Q: What does r2SCAN+D3(BJ) give for trigonal PbCaTeO₆ (No. 149) (keeping the SrPbTeO₆ lattice)?
A: The directionally averaged hole effective mass (harmonic mean) is 4.891 m0.

Task: estimate the r2SCAN result for orthorhombic Zn₄PbS₃Se₂ (No. 44) (remark: doubtful).
Answer: directionally averaged hole effective mass (harmonic mean) 0.403 m0

Task: estimate the rVV10 result for triclinic C₁₀H₁₀O₄Te₂ (No. 2) (pressure: 0.5 GPa).
Answer: directionally averaged hole effective mass (harmonic mean) 1.062 m0

Q: What does r2SCAN give for rhombohedral Pb₄CdS₄Se (No. 160) (uniaxial ε_[112̄0] = +2.25%, ε⊥ = 0)?
A: The directionally averaged hole effective mass (harmonic mean) is 0.264 m0, the E_strain is 3.164 meV per atom and the uniaxial tensile stress (negative in compression) is 1.798 GPa.

Q: What does r2SCAN give for MgCu2SiS4 (Pmn21) (+0.5% biaxial strain in the (001) plane)?
A: The directionally averaged hole effective mass (harmonic mean) is 0.928 m0.

Q: What does LAK give for tetragonal In₂MgSiN₄ (No. 121)?
A: The directionally averaged hole effective mass (harmonic mean) is 1.110 m0.

Task: estimate the r2SCAN result for orthorhombic NbY₃O₇ (No. 63).
Answer: directionally averaged hole effective mass (harmonic mean) 2.022 m0

Task: estimate the r2SCAN+rVV10 result for monoclinic GaNBr (No. 12).
Answer: directionally averaged hole effective mass (harmonic mean) 0.662 m0

Q: What does TASK give for orthorhombic ZnHgCd₂SeTe₃ (No. 25)?
A: The directionally averaged hole effective mass (harmonic mean) is 0.247 m0.

Task: estimate the HSE06+D3 result for monoclinic C₁₂H₆N₂O₂S (No. 14) (remark: doubtful: the result may have an error that comes from the set-up or the analysis).
Answer: directionally averaged hole effective mass (harmonic mean) 3.798 m0

Q: What does r2SCAN give for tetragonal Zn₅Hg₂Se₇ (No. 119)?
A: The directionally averaged hole effective mass (harmonic mean) is 0.241 m0.

Q: What does mTASK give for rhombohedral ordered Sb₂Se₁.₅Te₁.₅ (No. 166)?
A: The directionally averaged hole effective mass (harmonic mean) is 0.146 m0.

Task: estimate the optB88-vdW result for Al2GeS (I-42d) (at 4 GPa).
Answer: directionally averaged hole effective mass (harmonic mean) 0.548 m0

Task: estimate the r2SCAN result for triclinic Cu₄P₃S₄ (No. 2).
Answer: directionally averaged hole effective mass (harmonic mean) 1.345 m0

Q: What does PBEsol give for tetragonal HfAl₂BaO₆ (No. 123)?
A: The directionally averaged hole effective mass (harmonic mean) is 1.996 m0.

Q: What does vdW-DF-cx give for WZ indium(III) phosphide (applied [0001]–[11̄00] shear of +2.25%)?
A: The directionally averaged hole effective mass (harmonic mean) is 0.126 m0, the E_strain is 1.003 meV per atom and the shear stress is 0.549 GPa.
Experimentally, InP (P63mc) has a hole mass of 0.81 m_e (nanostructure, along c, magneto-photoluminescence up to 29 T).

Task: estimate the PBEsol result for NaLi2Ba3SbBi2 (Imm2).
Answer: directionally averaged hole effective mass (harmonic mean) 0.175 m0 and ΔE vs. Amm2 order 0.037 meV per atom

Q: What does r2SCAN+SOC give for hexagonal InB₂N₃ (No. 176)?
A: The directionally averaged hole effective mass (harmonic mean) is 1.662 m0.

Task: estimate the rev-vdW-DF2 result for monoclinic Sc₄Se₄TeS (No. 12).
Answer: directionally averaged hole effective mass (harmonic mean) 0.311 m0

Q: What does PBEsol give for trigonal ZnCdMg₂O₄ (No. 156)?
A: The directionally averaged hole effective mass (harmonic mean) is 0.918 m0.

Q: What does OFR2 give for CO2-III (Cmce) (at 4 GPa)?
A: The directionally averaged hole effective mass (harmonic mean) is 2.333 m0.

Q: What does r2SCAN give for InGa6P7 (I-4m2) (+2% biaxial strain in the (110) plane)?
A: The directionally averaged hole effective mass (harmonic mean) is 0.225 m0, the E_strain is 6.918 meV per atom and the half-trace of the in-plane stress tensor (compression negative) is 2.693 GPa.

Task: estimate the AM05 result for ZrTiPd2Si2 (R3m) (+0.8% biaxial strain in the (11-20) plane).
Answer: directionally averaged hole effective mass (harmonic mean) 0.754 m0

Task: estimate the SG4 result for monoclinic C₄H₉N₅ (No. 15) (biaxially strained by -1% in the (001) plane) (remark: doubtful).
Answer: directionally averaged hole effective mass (harmonic mean) 3.469 m0

Q: What does optB88-vdW give for C3H6N10O3 (P1) (at 8 GPa)?
A: The directionally averaged hole effective mass (harmonic mean) is 1.827 m0.

Q: What does optPBE-vdW give for monoclinic C₄HAs₅ (No. 14)?
A: The directionally averaged hole effective mass (harmonic mean) is 1.145 m0.

Task: estimate the rVV10 result for C12H32N2O9 (C2) (remark: doubtful).
Answer: directionally averaged hole effective mass (harmonic mean) 8.028 m0

Q: What does r2SCAN give for trigonal BiTaSrO₆ (No. 149)?
A: The directionally averaged hole effective mass (harmonic mean) is 4.974 m0.

Q: What does r2SCAN give for rhombohedral LiNGeO (No. 148)?
A: The directionally averaged hole effective mass (harmonic mean) is 1.376 m0.

Q: What does TASK give for rhombohedral CsSbTe₂ (No. 160) (applied [0001]–[112̄0] shear of +2.4%) (remark: doubtful)?
A: The directionally averaged hole effective mass (harmonic mean) is 1.479 m0.

Q: What does PBEsol give for rhombohedral silver aluminum disulfide (No. 160)?
A: The directionally averaged hole effective mass (harmonic mean) is 0.631 m0 and the median photon energy of the optical transitions is 5.549 eV.

Q: What does LDA (VWN) give for 3R-molybdenum(IV) selenide (uniaxially strained by +2% along [0001])?
A: The directionally averaged hole effective mass (harmonic mean) is 1.101 m0.
When MoSe2 (P63/mmc) is measured, the hole mass is 0.6 m_e (monolayer, 80 K, micro-ARPES).